First-principles data

Compound & Symmetry & Case & Functional & Result & measured \\
\hline
Cu₂ZnSnTe₃S & Cm, No. 8 & - & HSE & theoretical lowest direct bandgap 0.65 eV; theoretical E_gap with SO coupling 0.38 eV & - \\
Cu2Al2TeSe3 & C2 & - & HSE & theoretical lowest direct bandgap 2.09 eV; theoretical E_gap with SO coupling 2.01 eV & - \\
sodium metaantimonite & Pbca, No. 61 & - & HSE & theoretical lowest direct bandgap 4.60 eV; theoretical E_gap with SO coupling 4.35 eV & - \\
AgSCN & R3m & - & HSE & theoretical lowest direct bandgap 3.80 eV; theoretical E_gap with SO coupling 3.37 eV & AgSCN (C2/c): band gap 3.4 eV (powder, nanostructure, diffuse reflectance) \\
cristobalite-type boron arsenate & I-4, No. 82 & - & HSE & theoretical lowest direct bandgap 7.26 eV; theoretical E_gap with SO coupling 6.83 eV & - \\
Bi₂Si₃O₉ & P6₃/m, No. 176 & - & HSE & theoretical lowest direct bandgap 5.27 eV; theoretical E_gap with SO coupling 4.97 eV; volumetric mass density 5.45 g cm⁻³; energy relative to the most stable decomposition products 6 meV/atom & - \\
Tl₄CdI₆ (thallium cadmium iodide) & P4/mnc, No. 128 & - & HSE & theoretical lowest direct bandgap 2.62 eV; theoretical E_gap with SO coupling 2.25 eV & band gap 2.8 eV (direct), optical gap 2.8 eV (at an unstated temperature) \\
Ba₅Nb₄O₁₅ (barium niobium oxide) & P-3m1, No. 164 & - & HSE & theoretical lowest direct bandgap 4.26 eV; volumetric mass density 6.28 g cm⁻³; energy relative to the most stable decomposition products -21 meV/atom & smallest direct gap 3.9 eV (powder, diffuse reflectance) \\
copper(II) metavanadate & P-1, No. 2 & - & HSE & theoretical lowest direct bandgap 3.73 eV & - \\
KTl₃Se₂ (potassium thallium selenide) & C2/m, No. 12 & - & r2SCANh & theoretical lowest direct bandgap 1.75 eV; theoretical E_gap with SO coupling 0.84 eV; volumetric mass density 6.71 g cm⁻³; energy relative to the most stable decomposition products 25 meV/atom & - \\
CrZrSbO6 & P42nm & - & HSE & theoretical lowest direct bandgap 4.30 eV; volumetric mass density 5.83 g cm⁻³; energy relative to the most stable decomposition products 38 meV/atom & - \\
Ag2MgSiS4 & I-42m & - & HSE & theoretical lowest direct bandgap 2.76 eV & - \\
La4Zr3O12 & R-3 & - & HSE & theoretical lowest direct bandgap 5.55 eV & - \\
B1 magnesium monosulfide & - & - & HSE & theoretical lowest direct bandgap 4.93 eV & - \\
La₃InO₆ (lanthanum indium oxide) & Ia-3, No. 206 & - & HSE & theoretical lowest direct bandgap 3.33 eV & - \\
BeAl₂SiN₄ & Pc, No. 7 & - & HSE & theoretical lowest direct bandgap 6.53 eV & - \\
spinel zinc gallium oxide & Fd-3m, No. 227 & - & r²SCAN & theoretical lowest direct bandgap 3.42 eV & - \\
Ge₄Se₉ & Pca2₁, No. 29 & - & HSE06+D3 & theoretical lowest direct bandgap 2.22 eV; theoretical E_gap with SO coupling 2.18 eV; volumetric mass density 4.67 g cm⁻³; energy relative to the most stable decomposition products 14 meV/atom & - \\
Ca5(AsO4)3(OH) & P63 & - & HSE & theoretical lowest direct bandgap 6.18 eV & - \\
α-gallium sesquioxide & - & - & HSE & theoretical lowest direct bandgap 4.89 eV; volumetric mass density 6.47 g cm⁻³ & smallest direct gap 5.3 eV (α (corundum)), density 6.44 g/cm³ (corundum, calculated from unit cell) \\
MgGa₂SnN₄ (magnesium gallium tin nitride) & Pc, No. 7 & - & HSE & theoretical lowest direct bandgap 2.55 eV; theoretical E_gap with SO coupling 2.54 eV & - \\
Ba2TeF2 & I4/mmm & - & HSE & theoretical lowest direct bandgap 3.22 eV & - \\
Al₅O₇(OH) & P6₃mc, No. 186 & - & HSE & theoretical lowest direct bandgap 6.95 eV & - \\
Na₂MgSnS₄ (sodium magnesium tin sulfide) & I-4, No. 82 & - & HSE & theoretical lowest direct bandgap 3.44 eV & - \\
Na2Cu2ThSe4 & C2/m & - & HSE & theoretical lowest direct bandgap 1.49 eV & - \\
BaAl₄O₇ (barium aluminum oxide) & Pnma, No. 62 & - & HSE & theoretical lowest direct bandgap 6.13 eV & - \\
Zn2TeS & I-42d & - & HSE & theoretical lowest direct bandgap 2.51 eV; theoretical E_gap with SO coupling 2.37 eV & ZnS0.5Te0.5 (alloy): band gap 2.36 eV \\
ZnGa2SiAs4 & I-42m & - & HSE & theoretical lowest direct bandgap 1.76 eV & - \\
CuV(PO₄)₂ & P2₁/m, No. 11 & - & r2SCAN+U+rVV10 & theoretical lowest direct bandgap 1.42 eV & - \\
CaLa₂GeO₆ & P2₁/c, No. 14 & - & HSE & theoretical lowest direct bandgap 6.31 eV & - \\
rhombohedral tetraaluminium tricarbide & R-3m, No. 166 & spin polarisation off & r²SCAN & theoretical lowest direct bandgap 2.40 eV & - \\
Y₂Hf₂O₅Se₂ & I4/mmm, No. 139 & - & HSE & theoretical lowest direct bandgap 3.04 eV; theoretical E_gap with SO coupling 2.88 eV & - \\